Calculated properties

| compound | space group | case | measured | theory | theoretical band gap [eV] |
|---|---|---|---|---|---|
| BaSrZr2O6 | P4/mmm | +3.6% shear strain between [100] and [001] | - | r²SCAN | 3.6 |
| Ru4Pt2NiAl7 | P4mm | at 4 GPa | - | GGA-PBEsol | 0.0 |
| Sc2InBN4 | P2/m | - | - | B3LYP | 1.7 |
| ordered W0.25Mo0.75N | P-6m2 | +1.5% biaxial strain in the (0001) plane | - | GGA-PBE | 0.0 |
| In3ScO6 | R3 | on the lattice of In3GaO6 | - | optB86b-vdW | 2.3 |
| Mg5ZnS6 | C2/m | +1% uniaxial strain along [100] | - | HSE06@PBE | 2.8 |
| BaAgAs | P6_3/mmc | +1.5% biaxial strain in the (10-10) plane | - | HSEsol | 0.4 |
| HfTiSi2C4 | P3m1 | +3% biaxial strain in the (0001) plane | - | GW (G₀W₀@PBE) | 1.6 |
| MoSeTe | C2/m | - | - | GGA-PBEsol | 0.4 |
| HfZr | Pm-3m | - | - | WC | 0.0 |
| TiSi5C6 | P3m1 | - | - | GFN1-xTB (tight binding) | 0.4 |
| Na2InSn | P63/mmc | - | - | RPBE+D3 | 0.0 |
| chalcopyrite silver aluminum disulfide | - | - | band gap = 3.13 eV (single crystal, room-temperature gap) | revTPSS | 2.1 |
| TiSe2O6 | P2_1/c | +3% biaxial strain in the (100) plane, other dimensions held | - | r2SCAN+D3(BJ)-ATM | 2.8 |
| ZrNb2IrSi4 | Pm | - | - | MS2 | 0.0 |
| Nb4Zr2C3 | C2/m | - | - | GGA-PBE | 0.0 |